Benchmark for InTeBr (P21/c)

Volume
- calculated, r²SCAN+rVV10: 34.74 Å³/atom
- calculated, optB86b-vdW: 34.66 Å³/atom
- calculated, DFT-PBE: 40.68 Å³/atom
- measured: 34.31 Å³/atom (diffraction)